Computed values

| Formula | Symmetry | System | measured | Functional | Remark | Result |
|---|---|---|---|---|---|---|
| CuS2 | P2/m | - | - | r²SCAN+rVV10 | - | energy relative to competing phases 32 meV atom⁻¹; electronic DOS g(E_F) 0.42 per eV per atom |
| Nb3F2 | C2/m | no spin | - | r²SCAN | - | theoretical density 6.95 g/cm^3; cohesive energy per atom 5.83 eV atom⁻¹; electronic DOS g(E_F) 0.506 per eV per atom |
| ZrGe2N4 | R-3 | - | - | r²SCAN | - | total magnetic moment per atom 0.00 μB/atom |
| Ti4O3N2 | C2/m | - | - | r²SCAN | the magnetic order is undecided | maximum atomic magnetic moment μ_max 0.27 Bohr magnetons; saturation magnetization 0.00 T; absolute spin polarisation at the Fermi level 0.00 %; energetic preference for ferromagnetism over the lowest-lying alternative ordering -1 meV per magnetic atom |
| Pr6CoBr10 | P-1 | - | - | a test of r²SCAN+rVV10's magnetic order (no splitting calculated) | - | mean AM spin splitting at the HSE06 level 0.000 eV |
| RhBF6 | P-1 | - | - | r²SCAN | - | mean atomic volume 13.0 Å^3/atom |
| Sm2CrNiSi4 | Pmmn | (112) slab | - | r²SCAN | - | γ_surf 1.47 J m⁻² |
| YFeN2 | C2/m | - | - | r²SCAN | - | theoretical density 5.91 g/cm^3; cohesive energy per atom 5.64 eV atom⁻¹ |
| Y3ScO6 | Pm | - | - | r²SCAN | - | E_f -3.83 eV atom⁻¹ |
| TiMoSi2 | Pmc21 | - | - | r²SCAN | - | mean atomic volume 14.3 Å^3/atom |
| Mn3B7O13I | F-43c | - | - | r²SCAN+U | - | resultant moment per magnetic site with spin orientations relaxed 0.00 Bohr magnetons |
| zinc-blende CoSe | - | - | - | r²SCAN+rVV10 | - | calculated lowest direct bandgap 0.98 eV |
| SrCoMoN3 | P2_1/c | - | - | r²SCAN | - | theoretical density 5.47 g/cm^3; energy relative to competing phases 31 meV atom⁻¹; cohesive energy per atom 5.06 eV atom⁻¹ |
| SrZnTe2 | P2_12_12_1 | - | - | r²SCAN | - | calculated energy band gap 2.18 eV |
| Li(CF4)3(PF6) | R3 | - | - | r²SCAN+rVV10 | - | E_f -2.32 eV atom⁻¹ |
| SmAsS | Pnma | - | volume 21.47 Å³/atom (diffraction) | r²SCAN | - | mean atomic volume 21.9 Å^3/atom |
| AuTaSbS5 | C2/m | - | - | r²SCAN+rVV10 | - | calculated lowest direct bandgap 0.88 eV |
| SrGdMnFeO6 | P2_1 | - | - | r²SCAN+U | the magnetic order is undecided | maximum atomic magnetic moment μ_max 6.89 Bohr magnetons; saturation magnetization 1.54 T; energetic preference for ferromagnetism over the lowest-lying alternative ordering 0.0 meV per magnetic atom |
| MgMnAl2O6 | R-3 | - | - | r²SCAN | - | mean atomic volume 9.0 Å^3/atom |
| Fe7Al27N34 | C222 | - | - | r²SCAN | - | elastic shear modulus 112 GPa; E-modulus 284 GPa |
| Rh2WO6 | P4_2/mnm | (100) slab | - | r²SCAN | - | γ_surf 1.59 J m⁻² |
| NaCu2ScF8 | P4/mcc | - | - | r²SCAN+U | - | B_0 84 GPa |
| Nb2V4InSn | P4/mmm | - | - | GGA-PBEsol | - | mean atomic volume 16.0 Å^3/atom |
| K2CoO3 | P2_1/m | - | - | r²SCAN | - | B_0 39 GPa |